Simulation summary

crystal	symmetry	system	method	calculated band gap [eV]	experiment
Ag8Au(BC4N4)7(CN)4	Cm	-	DFT-HSE06	4.23	-
CrRh4Pt4	I4/mmm	-	DFT-r2SCAN	0.00	-
InGa3Sb4	P-43m	start: HSE06	GW (G0W0 from HSE06)	0.59	Ga0.75In0.25Sb (alloy, F-43m): band gap = 0.5 eV (polycrystal, 300 K, electrical and optical)
SnGe7	P-43m	-	DFT-r2SCAN	0.00	SnGe7 (alloy, Fd-3m): band gap = 0.44 eV (film, 295 K, micro-photoluminescence peak of the direct band-edge emission)
K2In2Te3	C2/m	-	an optimally tuned hybrid with spin-orbit coupling	2.00	-
Sr3V5O12	Ia-3d	-	DFT-HSE06	1.71	-
HfFe6Ge6	P6/mmm	-	DFT-r2SCAN	0.00	-
Hg3BeS4	I-42m	-	DFT-HSE06	1.41	-
Hg3In2Se6	R3	-	DFT-HSE06	0.95	-
CaWO4	I41/a	start: r²SCAN	GW (G0W0 from r2SCAN)	6.57	-
CaTeO3	Pmmn	-	HSE06+D3	4.12	-
MnSc8Al7F48	P-1	-	DFT-HSE06	3.70	-